Calculated properties

r2SCAN gives Tb6OsPt (space group P2_1/m) (remark: 4f moments left out) a net moment of 0.00 μB/atom.

r2SCAN predicts that Li2Mn2Hg13O3 (space group C2/m) has a net moment of 0.00 μB/atom.

r2SCAN gives KTaO3 (potassium tantalate) (space group Ima2) a net moment of 0.00 μB/atom.

PBE gives K6AsI3 (space group P-3m1) a net moment of 0.00 μB/atom.

r2SCAN predicts that CsGeBr2F (space group Cm) has a net moment of 0.00 μB/atom.

r2SCAN predicts that LiTlGeCl4 (space group Cc) has a net moment of 0.00 μB/atom.

PBE+U gives CrTaO4 (chromium tantalate) (space group I4_1md) a net moment of 0.50 μB/atom.

r2SCAN gives Li2Y2Co15 (space group C2/m) a net moment of 1.29 μB/atom.

r2SCAN predicts that Nd2Zn4Sb2As3 (space group R-3m) (remark: 4f moments left out) has a net moment of 0.00 μB/atom.

r2SCANh predicts that FeO (iron(II) oxide) (space group R-3m) has a net moment of 0.00 μB/atom.

r2SCAN+rVV10 predicts that LaMnPO (space group P4/nmm) has a net moment of 0.00 μB/atom.

r2SCAN+U+rVV10 predicts that MnFeO3 (space group P-1) has a net moment of 0.20 μB/atom.

r2SCAN+rVV10 predicts that BaSc2ZrSe6 (space group P312) has a net moment of 0.00 μB/atom.

r2SCAN predicts that Mn2NiAuBi2 (space group P-4m2) has a net moment of 1.51 μB/atom.

r2SCAN+rVV10 predicts that Ge4AsPS4 (space group C2/m) has a net moment of 0.00 μB/atom.

HSE06 gives SrAl2Se2S2 (space group C2) a net moment of 0.00 μB/atom.

r2SCAN+rVV10 predicts that Rb2CrBr4 (space group P4/mmm) has a net moment of 0.00 μB/atom.

r2SCAN gives Gd2OsB6 (space group Pbam) a net moment of 1.56 μB/atom.

r2SCAN gives CdSi2As2 (space group I4_1/amd) a net moment of 0.00 μB/atom.

r2SCAN+U predicts that CaFe2O4 (calcium ferrite) (space group C222_1) has a net moment of 0.00 μB/atom.

r2SCAN gives RbNa3Pt2C4 (space group P2_1/m) a net moment of 0.00 μB/atom.

PBE gives Sr2MgUO6 (space group I4/m) a net moment of 0.00 μB/atom.

r2SCAN predicts that Fe3Co3Si2 (space group R3m) has a net moment of 1.38 μB/atom. When Fe1.5Co1.5Si (alloy, Fm-3m) is measured, the saturation moment per atom is 1.405 μB (1.8 K, SQUID magnetometry).

r2SCAN+rVV10 predicts that CsCuCl3 (space group P63) has a net moment of 0.00 μB/atom.